According to r²SCAN, Li₄CrFe₃O₈ (space group #10) (biaxially strained by -1.6% in the (001) plane) has an atomic volume of 8.8 Å³/atom. At the PET-MAD-S 1.6 (machine-learned potential) level, CaIn₂Po₄ (space group #97) shows a ΔHf of -0.60 eV/atom. According to mBEEF, D019 Fe₃Ge (↑↓↑↓ spin order) (remark: doubtful) has a ΔE vs. the FM-start solution of 206.9 meV per Fe atom. According to rev-vdW-DF2, V₃In (space group #123) (remark: without LO-TO splitting) has a highest-frequency Γ mode without LO–TO splitting of 293 cm⁻¹. According to GGA-PBEsol, Ca₂CdO₃ (space group #15) has an energy per atom referenced to the Immm atomic arrangement of 0.277 meV atom⁻¹. At the r²SCAN level, Heusler MnPd₂In (biaxially strained by +3% in the (001) plane) shows a total magnetic moment per atom of 1.13 μ_B/atom. At the HSE level, ZnTiGa2 (space group P4/mmm) shows a θD^el of 438.9 K. According to r²SCAN+rVV10, HfTi₃MoS₁₀ (space group #156) (in the unit cell of HfTi₃MoSe₁₀) has an electronic DOS in a window of about ±0.4 eV centered on the Fermi energy of 0.318 states/eV per atom. Measurements on YSeF (Pnma) find a volume of 21.28 Å³/atom (diffraction). According to SevenNet-0 (machine-learned potential), YSeF (space group P63/mmc) has an atomic volume of 21.8 Å³/atom. According to r²SCAN+D3(BJ), C₆H₁₆Al₂Cl₄N₂ (space group #2) (under 1 GPa) has a softest optical mode frequency at q = 0 (negative if unstable) of 55.12 cm⁻¹. According to LAK, PbCd₃Te₄ (space group #160) (in the unit cell of PbZn₃Te₄) has a calculated minimum direct energy gap of 1.692 eV. Experimentally, unstrained C14H14N4O6 (P-1) has a volume of 9.08 Å³/atom (100 K, diffraction). At the PET-MAD-S 1.6+D3(BJ) (machine-learned potential) level, C₁₄H₁₄N₄O₆ (space group #2) (under uniaxial strain of +3% in the [100] direction) shows an atomic volume of 8.9 Å³/atom. At the PET-OMat-S (machine-learned potential) level, Fe₆RuGe (space group #123) shows a G_VRH of 70.43 GPa, a modulus of elasticity (Hill average) of 178.3 GPa, a C11 of 251.0 GPa, a C12 of 23.36 GPa, a C13 of 105.1 GPa and a C33 of 172.8 GPa. At the vdW-DF2 level, Ni₃Sn₂Bi (space group #63) (remark: doubtful: it includes the strain energy of another functional's geometry) shows a ΔHf of 0.20 eV/atom. At the HSE level, K2SI3Br3 (space group Fmm2) (+1.6% biaxial strain in the (001) plane) shows a conduction-band effective mass of 0.32 mₑ. According to r²SCAN, Pt₆Zn₃Al₂Ga (space group #65) has a ΔHf of -0.77 eV/atom.